Computed values

## Ta2Na8S9 in P-1, No. 2, no spin
r2SCAN results
E_form: -1.32 eV atom⁻¹

## CsUO3Cl in P21/m
r2SCAN results
cell volume per atom: 23.1 Å3/atom
experiment: volume 22.59 Å³/atom (296 K, diffraction)

## Lu2NaHF6 in C2, No. 5
HSE06 results
E_form: -3.45 eV atom⁻¹

## TbTaO4 in P2/c
PBE results
theoretical density: 8.81 g/cm³
energy above the convex hull of competing phases: -58 meV atom⁻¹